Computed values

Experiment gives ThAl2 (P6/mmm) a formation enthalpy of -140 kJ/mol (298 K, direct synthesis calorimetry). ThAl2 (space group I41/amd) was studied in r2SCAN meta-GGA, where its ΔHf equals -0.50 eV atom⁻¹. indium(I) tetrafluoroborate (space group Pnma) was studied in r2SCAN+rVV10, where its ΔHf equals -2.74 eV atom⁻¹.